At the HSE06 level, Pt2Mo-type VNi2 (uniaxial [001] strain of +2%) (remark: without LO-TO splitting) shows a highest optical phonon frequency at Γ of 280 cm^-1. At the optPBE-vdW level, Au3Al (P4/mmm) (remark: doubtful) shows an average band velocity magnitude at EF of 10.48 10⁵ m/s. At the MVS level, IrNi (P4/mmm, tetragonal) shows a N(E) within ~0.2 eV of EF of 1.044 states/eV per atom and an average band velocity magnitude at EF of 4.099 10⁵ m/s. At the MACE-MPA-0 (machine-learned potential) level, TiCoPtCu (F-43m) (remark: without LO-TO splitting) shows a highest optical phonon frequency at Γ of 216 cm^-1. At the GW (G0W0@r²SCAN) level, Cd4Hg2S3TeSe2 (Cm) (-3.6% biaxial strain in the (001) plane, other dimensions held) shows a calculated electronic band gap of 0.75 eV. At the r²SCAN level, RuAl2 (Fddd) shows a calculated electronic band gap of 0.17 eV. When it is measured, the band gap is 0.3 eV (polycrystal, 95% dense, Arrhenius fit of resistivity above 500 K). According to MS-PBEl, InAlP2 (I-42d) (-1.5% biaxial strain in the (001) plane) has a strain energy of 3.831 meV atom⁻¹ and a mean in-plane stress (negative in compression) of -1.759 GPa. At the r²SCAN+D4 level, AuSbAs (P3m1, trigonal) shows a calculated electronic band gap of 0.00 eV.